DFT results

At the PBEsol level, TaCo₆Al₅ in Cmmm shows a cell volume per atom of 11.8 Å³ per atom.
At the PBEsol level, MgAg₂Cu in I4/mmm shows a cell volume per atom of 15.6 Å³ per atom.
At the HSE06 level, STO (SrTiO₃) in R-3 shows a cell volume per atom of 13.2 Å³ per atom. Measurements on SrTiO3 (Pm-3m) find a volume of 11.91 Å³/atom (diffraction).
At the PET-OMat-S (machine-learned potential) level, Mg₃Sc₄Ru in P4/mmm shows a cell volume per atom of 22.0 Å³ per atom.
At the PBEsol level, Y₂ZrRh₃ in P-3m1 shows a cell volume per atom of 18.7 Å³ per atom.
According to r2SCAN, Ti₂Co₃Ga in P-3m1 has a cell volume per atom of 12.6 Å³ per atom.
At the HSE06 level, Ca₄ZnCu₅Al₂ in Amm2 shows a cell volume per atom of 19.2 Å³ per atom.
According to r2SCAN, HfNi6Zn in P-6m2 has a cell volume per atom of 11.9 Å³ per atom.
At the PBEsol level, RuNi₂Cu₂Al₅ in P4/mmm shows a cell volume per atom of 12.5 Å³ per atom.
At the EAM (force field) level, ZrPtNi3Pd in R3m shows a cell volume per atom of 13.8 Å³ per atom.
According to r2SCAN, Zr3TiMo4Ge4 in Pm has a cell volume per atom of 17.1 Å³ per atom.
At the MACE-MPA-0 (machine-learned potential) level, TiAlMo12 in P2/m shows a cell volume per atom of 15.6 Å³ per atom.
According to PET-OMAD-S (machine-learned potential), Li₂SiS₃ in Cmc2₁ has a cell volume per atom of 19.2 Å³ per atom.
According to r2SCAN, RhPt₄ in I4/m has a cell volume per atom of 15.0 Å³ per atom.
At the r2SCAN level, YAu₄Sn in P4/mmm shows a cell volume per atom of 20.5 Å³ per atom.
At the r2SCAN level, TiIr₂ in Cmmm shows a cell volume per atom of 14.6 Å³ per atom.
According to MACE-MPA-0 (machine-learned potential), LaBiPbSnO6 in R3 has a cell volume per atom of 16.5 Å³ per atom.
According to r2SCAN, Ba3Ga4Si2 in C2/m has a cell volume per atom of 27.5 Å³ per atom.
At the r2SCAN level, V₅Ir in Cmmm shows a cell volume per atom of 13.2 Å³ per atom.
According to MACE-MPA-0 (machine-learned potential), NbW3Mo in Fmm2 has a cell volume per atom of 16.4 Å³ per atom.
According to PBEsol, CsRbMgCrH6 in P3m1 has a cell volume per atom of 16.3 Å³ per atom.
At the PBEsol level, Nb₃Mo₃PbGe in R3 shows a cell volume per atom of 16.7 Å³ per atom.
At the r²SCAN+D3(BJ)-ATM level, RhPd5 in P4/mmm shows a cell volume per atom of 14.6 Å³ per atom.
At the r2SCAN level, Fe₃Ga₂Ge₄ in Cmcm (remark: doubtful) shows a cell volume per atom of 14.2 Å³ per atom.